Formula & Space group & Case & Theory & Remark & Result & measured \\
\hline
Ti$_{2}$PtNiAl$_{2}$ & #187 & - & EAM (force field) & - & elastic constant C44 10.97 GPa; Poisson's ratio (Hill average) 0.401; longitudinal speed of sound in a polycrystal 4.276 km/s; transverse speed of sound in a polycrystal 1.739 km/s; elastic Debye temperature 233.4 K & - \\
InScO$_{3}$ & #161 & - & LDA & without LO-TO splitting & highest zone-center phonon frequency 643 cm⁻¹ & - \\
Cd4SSeTe2 & P-42m & - & PET-OMAD-S+D3(BJ) (machine-learned potential) & - & volume 29.1 Å³ per atom & - \\
CaBiS2Br & C2/m & - & WC & - & volume 26.6 Å³ per atom & - \\
MgGa$_{2}$O$_{4}$ & #63 & constrained to the MgAl$_{2}$O$_{4}$ lattice & HSE06 & - & mean distance to the nearest neighbour 1.912 Å; mean distance from the Ga site to its 6 nearest neighbours 1.940 Å & - \\
SrPt$_{5}$ & #191 & (10-10)-plane biaxial strain: +2.4% & WC & - & volume 18.9 Å³ per atom & unstrained SrPt5 (P6/mmm): volume 18.35 Å³/atom (diffraction) \\
AlAs & #136 & uniaxial strain ∥ [110]: -2.4% & r²SCAN & - & energy relative to the unstrained cell 3.271 meV/atom; uniaxial stress, positive in tension -1.780 GPa & - \\
Cs$_{2}$PdTe$_{2}$ & #71 & - & PBEsol & - & formation energy -0.83 eV per atom & - \\
Cu$_{4}$Zr$_{2}$Se$_{3}$S$_{3}$ & #8 & - & r²SCAN & - & shortest distance from S to its first shell of neighbours 2.250 Å; longest distance from S to its first shell of neighbours 2.812 Å & - \\
CdGe2SeTe2 & P3m1 & - & r²SCAN+rVV10 & doubtful: the gap is so narrow that the bands may be crossed or inverted & theoretical band gap 0.13 eV & - \\
4H-SiC & P63mc & - & PBEsol & - & theoretical smallest direct gap 3.247 eV & SiC (3C, F-43m): smallest direct gap 6.0 eV (298 K) \\
ordered InAs$_{0.75}$Sb$_{0.25}$ & #25 & - & PBEsol & without LO-TO splitting & highest zone-center phonon frequency 215 cm⁻¹ & - \\